Cl₂H₄MnO₂ (C2/m, no. 12), [001] axis strained uniaxially by +1.5% / PBEsol (remark: not the ground state) / largest spin moment on one atom: 4.459 μB / energy relative to the unstrained cell: 0.357 meV/atom / uniaxial stress, positive in tension: 0.492 GPa
Cu₃FeNi₂Pd₂ (P4mm, no. 99) / r2SCAN-L / net magnetic moment: 0.52 μB per atom
Fe3CoPt4 (C2/m) / PBEsol / volume: 13.3 Å³ per atom
barium metaniobate (Pmma, no. 51), (010)-plane biaxial strain: +1.6%, cell clamped out of plane / PBEsol / computed smallest direct gap: 2.480 eV [experimental value: unstrained BaNb2O6 (C2221): band gap = 3.84 eV (powder, diffuse reflectance)]
FeMn (P6mm, no. 183) / r2SCAN / density of states within about 0.2 eV of the Fermi level: 0.585 states/eV per atom / spin polarisation near the Fermi level: -42.71 % / largest spin moment on one atom: 3.740 μB
YNiIn (P63/mmc) / r2SCAN / density of states within about 0.2 eV of the Fermi level: 0.617 states/eV per atom / energy relative to the P-62m structure: 95.69 meV/atom
AgAlPtRu (F4̄3m, no. 216) / LAK (remark: doubtful: the run may have ended in a false, metastable or unconverged electronic or spin state) / volume: 15.8 Å³ per atom
PbTi2SnO6 (Fm-3m) / PBEsol / hole mass (harmonic mean over directions): 0.380 m_e / shear modulus (Hill average): 95.68 GPa / Young's modulus (Hill average): 245.9 GPa / elastic constant C11: 319.1 GPa / elastic constant C12: 126.2 GPa